Computed values

Hf3O [R-3c] / r²SCAN / density of states within about 0.2 eV of the Fermi level 0.276 states/eV per atom
Ti4ZnInO2 [P-6m2], biaxially strained by +2.4% in the (10-10) plane / HSE / volume 13.9 Å³/atom
VIr [C2/m] / r²SCAN+rVV10 / volume 13.5 Å³/atom [measured: VIr (P4/mmm): volume = 14.00 Å³/atom (diffraction)]
CuC2N2S2 [P-1] / HISS (remark: not the ground state) / theoretical band gap 2.37 eV [measured: band gap = 1.3 eV (triclinic chain structure, powder, diffuse reflectance)]